Formula & Symmetry & measured & Method & Formation energy per atom [eV/atom] \\
\hline
RbKS & Pnma & - & r2SCAN & -1.2 \\
LaMg2I7 & P21/m & - & HSE06+D3 & -1.4 \\
antifluorite Li$_{2}$Te & Fm$\bar{3}$m & formation enthalpy = -85 kcal/mol, or -1.23 eV/atom (298 K) & r2SCAN & -1.2 \\
ferruccite (NaBF$_{4}$) & Cmcm & formation enthalpy = -1844.7 kJ/mol, or -3.1865 eV/atom (298 K) & HSE06 & -3.1 \\
Mg$_{4}$SrGe & Cmcm & - & r2SCAN & -0.3 \\
In$_{2}$Cu & Fm$\bar{3}$m & - & r2SCAN & -0.1 \\
ThAl & Cmcm & - & r2SCAN & -0.4 \\
SnGaAgS$_{4}$ & I$\bar{4}$ & - & r2SCAN & -0.5 \\
V$_{2}$Li$_{11}$O$_{4}$F$_{9}$ & R$\bar{3}$m & - & r2SCAN+U & -3.0 \\
Cs2NaAlCl6 & Fm-3m & - & r2SCAN+U & -2.1 \\
SrO & P6$_{3}$/mmc & SrO (Fm-3m): formation enthalpy = -592 kJ/mol, or -3.068 eV/atom (298 K, Kubaschewski thermochemical tables) & optB86b-vdW & -2.8 \\
TaAgS$_{2}$ & P$\bar{6}$m2 & - & r2SCAN & -0.9 \\